Computed values

Within PBE, a neutral sulfur-on-phosphorus antisite defect (S_P) in NbPS (space group #71) (30-site supercell) (remark: doubtful) is found to have a density of electronic states g(E) within roughly 0.4 eV on either side of the Fermi level of 0.536 states/eV per atom. When Pt3V (Pm-3m) is measured, the volume is 14.49 Å³/atom (diffraction). Pt₃V (space group #221) was studied in PBE, where its mean atomic volume equals 15.0 Å3/atom. Within PBE+U, the (0001) surface of Li2MnO2 (space group P-3m1) (15.7 Å film) is found to have a magnetic moment of 1.00 μB/atom. Within PBE+rVV10L, the (100) Zn₂CdS₃ surface (space group #119) (film thickness 3.9 Å) is found to have a valence band maximum below the vacuum level of 5.97 eV. An ultrathin sheet of Pt₂Se₃Te (space group #156) (2 monolayers) was studied in PW91, where its calculated bandgap energy equals 0.00 eV. the (110) zinc-blende copper(I) chloride surface (film thickness 9.6 Å) was studied in PBE, where its valence band maximum below the vacuum level equals 5.23 eV. A lead-on-indium substitution (Pb_In) in In₂Sc₃N₅ (space group #12) (site fraction 1/6) was studied in PBEsol, where its calculated maximum bandgap in the neighbourhood of the Fermi energy equals 0.691 eV and its calculated gap between the highest occupied and lowest unoccupied levels equals 0.000 eV. Within PBEsol, YLuScAlO6 (space group R3) is found to have an E_f of -3.43 eV atom⁻¹. Si₂GeO₆ (space group #5) was studied in MACE-MPA-0 (machine-learned potential), where its mean atomic volume equals 13.6 Å3/atom. Measurements on Pt (Fm-3m) find a mean surface energy of 2.28 J/m² (polycrystal). Within EAM (force field), the (001) platinum surface (film thickness 9.9 Å) is found to have a surface energy of 2.18 J/m2. the (0001) delta-Al₃Ni₂ surface (film thickness 9.8 Å) was studied in LDA, where its calculated bandgap energy equals 0.00 eV. An ultrathin sheet of Ga₂TeSe (space group #164) (2 monolayers) was studied in PBE+D3(BJ), where its electron effective mass equals 0.13 m₀. A cadmium-on-thallium substitution (Cd_Tl) in TlPt₂S₃ (space group #164) (site fraction 1/6) was studied in PBE, where its length of lattice vector a equals 7.218 Å, its lattice parameter c equals 5.925 Å, its avg. dopant–NN distance (3 neighbors) equals 2.971 Å and its relative change in volume per atom equals -4.810 %. Within PBEsol, a neutral gallium-on-manganese antisite defect (Ga_Mn) in Ga₂CoMn (space group #139) (32-site supercell) is found to have an avg. 1NN radial relaxation around the defect (+ outward, − inward) of 0.019 Å and a maximum host-atom displacement of 0.129 Å. The (010) surface of TiSi (space group Cmmm) (18.8 Å film) was studied in PBE, where its density of electronic states g(E) within roughly 0.2 eV on either side of the Fermi level equals 0.671 states/eV per atom. Within r2SCAN+D3(BJ), a neutral sulfur-site vacancy (V_S) (site 5 of 7) in ReMo₃S₇Te (space group #156) (36-site supercell) is found to have a density of electronic states g(E) within roughly 0.4 eV on either side of the Fermi level of 0.242 states/eV per atom. The (100) surface of TaNb3N4 (space group Imm2) (4.4 Å film) was studied in PET-MAD-S 1.6 (machine-learned potential), where its surface energy equals 2.65 J/m2. Within PBE, a neutral sulfur-on-selenium antisite defect (S_Se) in ZnCdSSe (space group #156) (36-atom supercell, +1% in-plane biaxial strain, (0001)-oriented in the ordered crystal's frame) is found to have an avg. 1NN radial relaxation around the defect (+ outward, − inward) of -0.087 Å and a maximum host-atom displacement of 0.088 Å. Within r2SCAN+D3(BJ), neutral oxygen in an interstitial position (Oᵢ) in GaScY₂N₄ (space group #160) (32-site supercell) is found to have a calculated maximum bandgap in the neighbourhood of the Fermi energy of 0.951 eV and a calculated gap between the highest occupied and lowest unoccupied levels of 0.951 eV. Experimentally, bulk NiP2 (C2/c) has an optical gap of 0.73 eV (300 K, direct). the (001) monoclinic nickel diphosphide surface (space group #15) (film thickness 7.3 Å) was studied in HSE06 (remark: doubtful), where its calculated bandgap energy equals 0.00 eV. Within HSE06@PBE, a neutral selenium-site vacancy (V_Se) in GaInSSe (space group #187) (32-site supercell) is found to have a calculated maximum bandgap in the neighbourhood of the Fermi energy of 1.046 eV and a calculated gap between the highest occupied and lowest unoccupied levels of 1.046 eV. Al₅AsSbP₃ (space group #6) was studied in PBE (remark: doubtful: it includes the strain energy of another functional's geometry), where its E_f equals -0.48 eV atom⁻¹. An indium-on-cadmium substitution (In_Cd) in MgCdCl₄ (space group #82) (site fraction 1/5) was studied in PBEsol, where its length of lattice vector a equals 5.557 Å, its lattice parameter c equals 11.24 Å, its avg. dopant–NN distance (4 neighbors) equals 2.614 Å and its relative change in volume per atom equals 0.503 %. A (110) film of MgZnO2 (about 8 Å thick ({100} on the underlying cubic axes)) was studied in PBE, where its valence band maximum below the vacuum level equals 4.48 eV. Within MACE-MPA-0 (machine-learned potential), the (112̄0) SnSi₂Ge₃ surface (space group #156) (8.1 Å layer with hydrogen surface passivation) is found to have a surface energy referenced to the bulk and molecular H₂ of 0.169 J/m2. A vanadium-on-hafnium substitution in scheelite hafnium germanate (site fraction 1/4) was studied in PBEsol, where its M_tot per cell equals 1 Bohr magnetons and its maximum site-projected spin moment equals 0.996 Bohr magnetons. the (111) cuprous oxide surface (space group #224) (film thickness 9.8 Å) was studied in PBEsol, where its mean nearest-neighbour distance equals 1.840 Å, its film thickness (nucleus to nucleus) equals 8.725 Å and its shortest interatomic contact equals 1.818 Å. The (11-20) surface of MgHg2S2Se (space group P3m1) (6.3 Å film) was studied in PBEsol, where its conduction band minimum below the vacuum level equals 4.29 eV. The (10-10) surface of CsCdBr3 (space group P63/mmc) (6.6 Å film) was studied in revTPSS (remark: doubtful: it includes the strain energy of another functional's geometry), where its surface energy equals 0.06 J/m2. Measurements on VO2 (P42/mnm) find a = 4.549 Å (tetragonal) and a density of 4.65 g/cm³ (tetragonal, theoretical density). Within PBEsol, rutile VO2 (space group P42/mnm) is found to have a length of lattice vector a of 4.536 Å, a lattice parameter c of 2.802 Å, a ρ_calc of 4.777 g/cc, a mean nearest-neighbour distance of 1.905 Å and a shortest interatomic contact of 1.905 Å. Ga₅In₂P₅As₂ (space group #160) was studied in PET-OMat-S (machine-learned potential), where its B_0 equals 64 GPa. Experiment gives SnLi (P2/m) a volume of 20.53 Å³/atom (diffraction). Within SevenNet-l3i5 (machine-learned potential), SnLi (space group #10) is found to have a mean atomic volume of 20.8 Å3/atom.